Computed values

## Al$_2$Ga$_3$InN$_6$ (P3m1, No. 156)
GGA-PBEsol results
compression modulus: 180 GPa

## YAgSSe (Cmm2)
HSE results
remark: doubtful: it includes the strain energy of another functional's geometry
formation enthalpy: -1.5 eV/atom

## HfPtSi (Pnma, No. 62)
r²SCAN results
unit cell dimension a: 6.559 Å
lattice parameter b: 3.884 Å
c-axis length: 7.518 Å
ρ: 13.93 g cm⁻³
nearest-neighbor distance averaged over all atoms: 2.553 Å
expt.: a = 6.55, b = 3.881, c = 7.505 Å (quoted from experiment, on the paper's own axes)

## CMgN$_2$ (Pnma, No. 62), at a pressure of 3 GPa
revTPSS results
calculated band gap: 4.6 eV

## SrAlSiN3 (P21)
r²SCAN results
average electronic part of the relative permittivity: 4.562
orientationally averaged refractive index in the long-wavelength limit: 2.136

## CInSc$_2$ (R$\bar{3}$m, No. 166)
GGA-PBEsol results
remark: without LO-TO splitting
top zone-centre optical mode: 503 cm^-1

## Sc2S2Se (R-3m)
LDA results
C13: 13.40 GPa
C33: 47.35 GPa
C44: 9.45 GPa
ν$_{VRH}$: 0.265

## Ca$_4$NbP$_6$Ta (C2, No. 5)
HSE results
calculated band gap: 0.0 eV